Calculated properties

orthorhombic WPt in Pmma, no. 51
functional: HISS+SOC
volume: 14.9 Å³ per atom

tetragonal ScMn₂Si₂ in I4/mmm, no. 139
functional: r2SCAN meta-GGA
remark: doubtful; without LO-TO splitting
highest zone-center phonon frequency: 432 cm⁻¹

monoclinic SrLaAgS₃ in C2/m, no. 12
functional: PBEsol+D3(BJ)
remark: doubtful: it includes the strain energy of another functional's geometry
formation energy: -1.83 eV per atom

tetragonal CeTeCl in P4/nmm, no. 129
functional: rMS-RPBEl
net magnetic moment: 0.33 μB per atom

rhombohedral In₃SnGe₂Sb₃ in R3, no. 146
functional: revTPSS
calculated band gap: 0.00 eV

triclinic NiTeSe₄ in P1̄, no. 2
functional: DFT (PBEsol)
calculated band gap: 0.00 eV

hexagonal Pd2Ge in P-62m, -1% biaxial strain in the (0001) plane
functional: rev-vdW-DF2
volume: 15.1 Å³ per atom

trigonal Ga₄P₂AsSb in P3m1, no. 156, +2% uniaxial strain along [1-100], other dimensions held
functional: GFN1-xTB (tight binding)
lowest optical phonon at the zone centre (negative if imaginary): 31.48 cm⁻¹

cubic ordered Sn₀.₁₂₅Si₀.₈₇₅C in F4̄3m, no. 216
functional: GFN1-xTB (tight binding)
remark: without LO-TO splitting
highest zone-center phonon frequency: 752 cm⁻¹

orthorhombic Y₂ZnSi in Amm2, no. 38, on the lattice of Y2ZnAl
functional: vdW-DF-cx
density of states within about 0.2 eV of the Fermi level: 1.137 states/eV per atom
mean Fermi velocity: 2.423 10⁵ m/s

orthorhombic ordered AuTe₀.₅S₀.₅ in Cmc2₁, no. 36
functional: r2SCAN meta-GGA
formation energy: 0.05 eV per atom

BaCuInSn in R3m
functional: rev-vdW-DF2
formation energy: -0.31 eV per atom

monoclinic Rb₂Li₂SnO₄ in C2/m, no. 12
functional: PBEsol+D3(BJ)
remark: doubtful: it includes the strain energy of another functional's geometry
formation energy: -1.83 eV per atom

tetragonal Ni₂AuIn in P4/mmm, no. 123
functional: HSE06 hybrid DFT
volume: 14.4 Å³ per atom

tetragonal ZnYPd₂ in P4/mmm, no. 123
functional: r2SCAN meta-GGA
volume: 17.7 Å³ per atom

WPtS3Se in P3m1
functional: DFT-LDA
calculated band gap: 0.00 eV

orthorhombic Ge₂N₂O in Cmc2₁, no. 36, +1.6% biaxial strain in the (001) plane
functional: r2SCAN meta-GGA
calculated smallest direct gap: 3.253 eV

monoclinic Be₂Zn₃CdSe₂Te₄ in C2, no. 5, +2% uniaxial strain along [100]
functional: DFT (PBEsol)
calculated band gap: 1.25 eV

tetragonal CuPO₂ in I4̄2d, no. 122, on the lattice of CuBO2
functional: HSE06 hybrid DFT
density of states within about 0.2 eV of the Fermi level: 0.282 states/eV per atom

orthorhombic CoBiSe in Pmn2₁, no. 31
functional: DFT (PBEsol)
lowest optical phonon at the zone centre (negative if imaginary): 84.06 cm⁻¹

tetragonal RbK₃In₄Pb₂Sn₂ in I4mm, no. 107
functional: DFT (PBEsol)
remark: doubtful
density of states within about 0.4 eV of the Fermi level: 0.261 states/eV per atom

stannite Cu₂CdGeSe₄, -3.6% biaxial strain in the (001) plane, other dimensions held
functional: DFT (PBEsol)
remark: without LO-TO splitting
highest zone-center phonon frequency: 292 cm⁻¹
experiment: unstrained Cu2CdGeSe4 (Pmn21): highest zone-centre phonon 277 cm⁻¹ (powder, 295 K, micro-Raman)

tetragonal CaHfSb in P4/nmm, no. 129
functional: rev-vdW-DF2
remark: doubtful: it includes the strain energy of another functional's geometry
formation energy: -0.67 eV per atom

orthorhombic RhPtZnIn in Pmmm, no. 47
functional: HSE06 hybrid DFT
remark: without LO-TO splitting
highest zone-center phonon frequency: 221 cm⁻¹